Computed values

lithium orthoarsenate in P-43n
functional: DFT (PBEsol)
harmonic mean of the directional hole effective masses: 1.729 m0
median optical transition energy: 9.618 eV

CaK2Se2 in P-3m1
functional: PBEsol+D3(BJ)
harmonic mean of the directional hole effective masses: 2.308 m0

cubic perovskite potassium manganese trichloride, at 2 gigapascals
functional: SCAN
remark: doubtful
CBM effective mass: 2.70 m0

Al3 Fe1 Mn2 in P4/mmm
functional: DFT (PBEsol)
a: 2.844 Å
lattice parameter c: 9.023 Å
density: 5.612 g/cc
nearest-neighbor distance averaged over all atoms: 2.487 Å
min. Al–1NN distance: 2.435 Å
largest Al–ligand distance in the first coordination shell: 3.139 Å

Fe2Ni in Immm, -1% biaxial strain in the (010) plane
functional: PBEsol+DMFT
long-time d-shell moment in the paramagnet (maximum over sites): 1.542 μB
largest instantaneous d-electron local moment: 2.280 μB
quasiparticle mass enhancement: 3.224

silicon tetrahydride in I-43m, at 1 gigapascals
functional: rVV10
computed minimum direct band gap: 6.395 eV

Bi1 Cl6 K1 Mn1 in P312, (10-10)-layered antiferromagnetic order
functional: r2SCAN meta-GGA
maximum spin magnetic moment on a single atom: 4.532 μB
ΔE vs. FM start: -0.53 meV per Mn atom

Be3CdCu3S7 in R3m
functional: PET-OMAD-S (machine-learned potential)
G_Hill: 26.96 GPa
polycrystalline Young's modulus (Hill): 73.04 GPa
second-order elastic constant C11: 116.3 GPa
second-order elastic constant C12: 57.35 GPa
second-order elastic constant C13: 65.06 GPa
second-order elastic constant C33: 154.2 GPa

Ga2Al3P5 in R3m, +3.6% uniaxial strain along [11-20]
functional: DFT-LDA
harmonic mean of the directional hole effective masses: 0.262 m0

Al1 Hf1 N3 Nb1 in P-3m1, P-3m1 configuration, 33% heteroatomic pairs
functional: PET-OMAD-S (machine-learned potential)
atomic volume: 10.2 Å^3/atom

Mg4 Pd1 Rh1 in Cmmm
functional: DFT (PBEsol)
atomic volume: 17.3 Å^3/atom

orthorhombic barium silicide in Pnma
functional: r2SCANh
computed minimum direct band gap: 1.590 eV
measured: BaSi2 (Pnma): smallest direct gap = 1.39 eV (film, 500 nm, 295 K, direct absorption edge from photocurrent spectrum)

C1 Er1 Ge1 Ru2 in Cmcm
functional: DFT (PBEsol)
density: 9.916 g/cc
nearest-neighbor distance averaged over all atoms: 2.136 Å
a: 3.817 Å
cell length b: 11.03 Å
lattice parameter c: 7.225 Å
average nearest-neighbor distance at the 4-coordinate Er site: 2.674 Å

Fe1 Pd1 S2 in P-6m2
functional: DFT (PBEsol)
remark: doubtful
net magnetic moment μ: 0.27 μ_B/atom

Bi1 Mo1 N3 in Ama2
functional: DFT-LDA
atomic volume: 14.9 Å^3/atom

Fe1 I4 Li1 in P2/m, (100)-layered antiferromagnetic order
functional: rev-vdW-DF2
atomic volume: 30.8 Å^3/atom